DFT results

formula	space group	case	method	remark	highest zone-center phonon frequency [cm⁻¹]	experiment
InWTi2	#123	uniaxially strained by +3% along [110]	HSE06	without LO-TO splitting	311	-
Hg2Cd2SeS2Te	#6	-	SG4	without LO-TO splitting	263	-
TiSTe	#186	-	r²SCAN+rVV10	without LO-TO splitting	353	-
Cs3PS3	#160	uniaxially strained by -0.75% along [1-100]	GGA-PBEsol	without LO-TO splitting	440	-
ZnRu2La2	#71	-	PET-OMat-S (machine-learned potential)	without LO-TO splitting	202	-
CdIr2Sn2	P-3m1	+3% biaxial strain in the (0001) plane, other dimensions held	GGA-PBEsol	without LO-TO splitting	182	-
Cs3FrBr4	#65	ε_biax = -2.25% in the (010) plane	GGA-PBEsol	without LO-TO splitting	91	-
VPdGeSi	Pmn21	on the lattice of HfPdGeSi	r²SCAN	without LO-TO splitting	297	-
IrPdGe2	#26	-	GGA-PBEsol	without LO-TO splitting	263	-
ZnMnBaF6	#149	-	r²SCAN	without LO-TO splitting	428	-
MgBa4Se5	#166	-	GGA-PBEsol	without LO-TO splitting	234	-
CrTa5	#123	-	HSE06	without LO-TO splitting	235	-
Ti2NbTe2	I4/mmm	on the lattice of Hf2NbTe2	HSE06+D3(BJ)	without LO-TO splitting	273	-
SrCu2GaSn	Imm2	-	HSE06	without LO-TO splitting	199	-
MoP	#63	-	PET-MAD-S 1.6 (machine-learned potential)	without LO-TO splitting	452	MoP (P-6m2): highest zone-centre phonon = 409 cm⁻¹ (single crystal, Raman at room temperature)
HgLi2SiS2Se2	#42	-	r²SCAN	without LO-TO splitting	493	-
In2Al3P4Sb	Cm	-	GGA-PBEsol	without LO-TO splitting	424	-
L12 Al3Zr	#221	-	HISS+SOC	without LO-TO splitting	338	-
RhV	#65	uniaxially strained by +1.6% along [001]	r²SCAN	without LO-TO splitting	330	-
PbSrNa2Br6	#146	-	r²SCAN	without LO-TO splitting	156	-
FeCr2S4	C2/m	-	r²SCAN	without LO-TO splitting	446	FeCr2S4 (cubic spinel, Fd-3m): highest zone-centre phonon = 380 cm⁻¹ (single crystal, FIR reflectivity)
ZnCoRuY2	#44	-	r²SCAN	without LO-TO splitting	224	-
Rb3CsS2	#115	-	GGA-PBEsol	without LO-TO splitting	178	-
Si2CN4	Aea2	-0.5% biaxial strain in the (001) plane	GGA-PBEsol	without LO-TO splitting	2323	-
MgTe	#166	ε_biax = +0.5% in the (0001) plane	r²SCAN+D3(BJ)	without LO-TO splitting	257	-
Al4CuPd2	#123	-	GGA-PBEsol	without LO-TO splitting	328	-
KLuSe2	P-3m1	+2% biaxial strain in the (10-10) plane, other dimensions held	r²SCAN	without LO-TO splitting	179	-
InAlN2	#31	-	PET-OMAD-S (machine-learned potential)	without LO-TO splitting	725	-
Zn3STe2	C222	-	r²SCAN	without LO-TO splitting	261	-
Ir3Cu	#65	-	r²SCAN	without LO-TO splitting	214	-
Ca2Ba2O2SeTe	#156	-	r²SCAN	without LO-TO splitting	546	-
TaAs	#109	-	PET-OMAD-S (machine-learned potential)	without LO-TO splitting	264	highest zone-centre phonon = 260.9 cm⁻¹ (non-centrosymmetric body-centred tetragonal, single crystal, 300 K, polarized Raman scattering)